Task: estimate the PBE result for a (11-20) thin film of ordered In0.5Al0.5P (about 8 Å thick ({110} on the underlying cubic axes), with Sb for the outermost P).
Answer: ionization energy 5.13 eV

Q: What does HSE06 give for a two-dimensional (2D) nanosheet of GaS?
A: The electron affinity (EA) is 3.39 eV.

Q: What does HSE06@PBE give for YInAl2O6 in R3?
A: The calculated VBM–CBM gap is 4.85 eV.

Task: estimate the PBE result for the (001) surface of SrMgO2 in Pnma (11.4 Å film).
Answer: electron affinity (EA) 2.83 eV

Q: What does BLYP give for Li2Pt3B in P4_332?
A: The DOS within ~0.4 eV of E_F is 0.352 states/eV per atom.

Task: estimate the PBE result for substitutional cobalt on the chromium site (Co_Cr) in rhombohedral perovskite LaCrO3 (1 in 6).
Answer: cell length a 5.546 Å, lattice parameter c 13.26 Å, ⟨d_NN⟩ (dopant site, 6-fold coordination) 1.956 Å and relative change in volume per atom -0.891 %

Q: What does rigid-ion Morse (force field) give for Mg2SnSiO6 in Cc?
A: The atomic volume is 11.0 Å^3/atom.

Task: estimate the HSE06 result for the (010) KCdCl3 surface in Pnma (6.1 Å film).
Answer: calculated smallest direct gap 4.938 eV

Task: estimate the LDA (VWN) result for a (0001) film of Ru (about 13 Å thick, with Fe for the outermost Ru).
Answer: DOS within ~0.2 eV of E_F 1.360 states/eV per atom, spin polarization around the Fermi energy -30.65 % and largest atomic spin magnetic moment 2.409 Bohr magnetons

In experiments on ZnTe (zincblende, F-43m), the electron affinity is 3.53 eV (300 K).
Q: What does PBEsol give for the (10-10) surface of wurtzite ZnTe in P63mc (7.4 Å film)?
A: The electron affinity (EA) is 3.44 eV.

Task: estimate the PBEsol result for the (10-10) surface of hexagonal FeGe in P6/mmm (15.6 Å film).
Answer: mean NN distance 2.418 Å, extent of the slab's atomic coordinates along the surface normal 13.94 Å and smallest interatomic separation 2.390 Å

Q: What does PBEsol give for substitutional tin on the molybdenum site (Sn_Mo) in WMo2TaN4 in P-6m2 (1 in 8) (remark: doubtful)?
A: The substitution energy E_sub is 3.87 eV.

Experiment gives Ga2O3 (C2/m) a band gap of 4.9 eV (bulk).
Task: estimate the GLLB-SC result for Ga2O3 in R-3.
Answer: calculated VBM–CBM gap 4.52 eV

Task: estimate the r2SCAN+D3(BJ)+SOC result for a two-dimensional (2D) nanosheet of ordered HfS1.5Se0.5 in Cm (1 layer).
Answer: calculated smallest direct gap 1.288 eV

Experiment gives AgCuS (Cmcm) a volume of 18.00 Å³/atom (diffraction).
Task: estimate the PBEsol result for AgCuS in Cmcm.
Answer: atomic volume 17.8 Å^3/atom

When GeSe (orthorhombic (GeS-type, Pnma)) is measured, the ionisation energy is 5.47 eV (photoemission).
Q: What does rev-vdW-DF2 give for a two-dimensional (2D) nanosheet of alpha-GeSe in Pnma (2 layers)?
A: The ionization energy is 4.73 eV.

Task: estimate the rSCAN result for a two-dimensional (2D) nanosheet of TaS2 in R-3m (1 layer) (remark: doubtful: it includes the strain energy of another functional's geometry).
Answer: cleaving energy 0.03 J/m²

Q: What does PBEsol give for the (110) Ta2V3CN4 surface in I4/mmm (4.2 Å film)?
A: The WF is 3.48 eV.

Task: estimate the SevenNet-0+D3(BJ) (machine-learned potential) result for Ba3SrZr4O12 in Im-3m.
Answer: highest Γ-point phonon frequency of the simulation cell 786.8 cm^-1

Task: estimate the PBEsol result for MgCdInGa3O8 in R3m.
Answer: incompressibility 161 GPa

Task: estimate the optB88-vdW result for the (100) HfGeO4 surface in Cmmm (6.5 Å film).
Answer: electron affinity (EA) 6.51 eV

Task: estimate the rigid-ion Morse (force field) result for SnGeSi2O8 in Pmmm.
Answer: Hill-averaged shear modulus G_H 133.6 GPa, aggregate Young's modulus Y (VRH) 345.3 GPa, highest Γ-point phonon frequency of the simulation cell 998.6 cm^-1, Poisson's ratio (Voigt–Reuss–Hill average) 0.293, isotropic aggregate V_P 9.125 km/s and polycrystalline shear wave velocity 4.940 km/s

Task: estimate the PET-MAD-S 1.6 (machine-learned potential) result for a neutral As vacancy in RuAsP in Pmn21 (24-atom cell, from the pure elements).
Answer: defect formation enthalpy ΔH_f 2.49 eV

Q: What does PET-OMAD-S (machine-learned potential) give for the (001) surface of rock-salt ZrN in Fm-3m (20.5 Å film)?
A: The surface energy is 1.44 J/m².

Q: What does r2SCAN give for substitutional indium on the gallium site (In_Ga) in GaAlPAs in Pmm2 (1 in 8)?
A: The cell length a is 3.957 Å, the b is 3.954 Å, the lattice parameter c is 5.587 Å, the ⟨d_NN⟩ (dopant site, 4-fold coordination) is 2.563 Å and the relative change in volume per atom is 1.427 %.

Q: What does PBEsol give for the (001) α-Fe surface (4.2 Å film)?
A: The magnetization M is 2.75 μ_B/atom.

Q: What does PBE+D3(BJ) give for a sheet of HfSeTe in P3m1 (1 layer)?
A: The WF is 4.76 eV.

Q: What does PBE give for a (100) thin film of CoPt2Ni3 (about 13 Å thick (on the ordered crystal's own axes), with Ru for the outermost Pt)?
A: The WF is 5.03 eV.

Task: estimate the PBEsol result for a two-dimensional (2D) nanosheet of ordered Sn0.75Ge0.25Se (remark: doubtful).
Answer: electron affinity (EA) 3.53 eV

Q: What does PBE give for substitutional phosphorus on the carbon site (P_C) (next to 6 W) in TiW3C2N2 in P3m1 (1 in 8) (remark: doubtful: it includes the strain energy of another functional's geometry)?
A: The substitution energy E_sub is 2.16 eV.

Task: estimate the PET-MAD-S 1.6 (machine-learned potential) result for Li4NH in I4_1/a.
Answer: E_form -0.46 eV per atom

Q: What does r2SCAN give for V substituting for Nb in TaNb2Co3 in P4/mmm (1 in 8)?
A: The substitution energy E_sub is 0.05 eV.